First-principles data

Crystal, Space group, Case, Theory, Result, expt.
BeMnS2, "I-42d, No. 122", -, RS-DDH, calculated minimum vertical band gap 3.828 eV; highest spin magnetic moment among all atomic sites 4.362 Bohr magnetons; median of the energy distribution of optical transitions 8.290 eV, -
bromoform (CHBr3), P63, at 4.5 GPa, HSE06+D3, calculated minimum vertical band gap 4.802 eV, -
AuCoO2, "P6_3/mmc, No. 194", -0.75% uniaxial deformation along [0001], BLYP, calculated minimum vertical band gap 0.736 eV, -
Sn3Zr2SSe9, P3m1, "+3% uniaxial strain along [11-20], other dimensions held", AK13, calculated minimum vertical band gap 1.272 eV, -
GaS, "R-3m, No. 166", "(10-10) biaxial strain, ε_∥ = +2%, ε_⊥ = 0", DFT (LDA), calculated minimum vertical band gap 1.325 eV, "GaS (3-layer polytype, R-3m): band gap = 2.55 eV (film, room-temperature photoluminescence)"
AsSeF, "P2_1, No. 4", -, HSE06+D3(BJ), calculated minimum vertical band gap 2.603 eV; hole effective mass (harmonic mean over directions) 0.818 m0; G_VRH 14.43 GPa; VRH Young's modulus 33.99 GPa; Voigt-Reuss-Hill Poisson ratio ν_VRH 0.178, -
BaHOI, "P6_3mc, No. 186", -, MS-B86bl, calculated minimum vertical band gap 4.526 eV, -
CsS3F, "R3m, No. 160", -, DFT-HSE06, calculated minimum vertical band gap 3.004 eV, -
Li4HF3, "Pm-3m, No. 221", +1.5% uniaxial deformation along [111], TPSSh, calculated minimum vertical band gap 8.264 eV, -
ZrSn2PtS8, P3m1, -, DFT-HSE06, calculated minimum vertical band gap 2.049 eV, -
InGaP2, "P3m1, No. 156", -1.5% equibiaxial strain in (0001), AM05, calculated minimum vertical band gap 0.726 eV, "unstrained InGaP2 (alloy, F-43m): band gap = 1.9 eV (295 K)"
TeF6, Im-3m, at 6 GPa, DD-r2SCANH, calculated minimum vertical band gap 11.65 eV, -
C6H8Cl2N2Ni, "P2/c, No. 13", external pressure of 3 GPa, MS0, calculated minimum vertical band gap 1.398 eV, -
Sc2GaAlN4, I-4, -3% uniaxial strain along [110], DSH, calculated minimum vertical band gap 4.691 eV, -
Pb5GeO8, P-1, -, PBE0, calculated minimum vertical band gap 4.146 eV; median of the energy distribution of optical transitions 7.291 eV, -
Al3Ga4N4P3, Imm2, +3% uniaxial strain along [010], r2SCAN+rVV10, calculated minimum vertical band gap 0.313 eV, -
C14H14Cl2N2OZn, "P-1, No. 2", -, HSE06+D3, calculated minimum vertical band gap 2.851 eV, -
MgHg2Be2Te5, "Imm2, No. 44", -, TASK, calculated minimum vertical band gap 1.303 eV, -
PbGe3Si14C2, Pm, +2% biaxial strain in the (100) plane, DFT-HSE06, calculated minimum vertical band gap 0.247 eV, -
Al2SnS4, Cmcm, -, DFT-HSE06, calculated minimum vertical band gap 1.443 eV, -
Cs4RbCuSb2, "R-3m, No. 166", -1% uniaxial deformation along [1-100], DFT-HSE06, calculated minimum vertical band gap 1.518 eV; strain energy E_s 0.138 meV/atom; uniaxial stress (tension positive) -0.111 GPa, -
Rb2InGaAs2O, "Cm, No. 8", external pressure of 2 GPa, DFT-HSE06, calculated minimum vertical band gap 1.853 eV, -
HfTi3O8, "Cm, No. 8", -2% equibiaxial strain in (001), DFT-r2SCAN, calculated minimum vertical band gap 3.086 eV, -
Li2NbVS4, P-6m2, -, r2SCAN0, calculated minimum vertical band gap 1.609 eV, -
MoSeTe, "Cm, No. 8", "(100) biaxial strain, ε_∥ = -1.5%, ε_⊥ = 0", DFT (LDA), calculated minimum vertical band gap 0.867 eV, -
HfTi3Si2C6, P3m1, -, B3PW91, calculated minimum vertical band gap 1.897 eV, -
Zn2Cd2S3Se, "Pmm2, No. 25", -, DFT-HSE06, calculated minimum vertical band gap 2.292 eV; median of the energy distribution of optical transitions 7.042 eV, -
Al2GeS, "I-42d, No. 122", external pressure of 4 GPa, DFT-HSE06, calculated minimum vertical band gap 2.108 eV, -
cubic Na3SbSe4, -, -, HSE06@PBE, calculated minimum vertical band gap 1.791 eV, -
PbCd3S4, "Pm, No. 6", +2.25% equibiaxial strain in (001), DFT-PBEsol, calculated minimum vertical band gap 1.478 eV, -
CdH12TeO9, R3, -, DSH, calculated minimum vertical band gap 7.963 eV, -
C26H26Cl2N2S3, P-1, -, DSH, calculated minimum vertical band gap 2.086 eV, -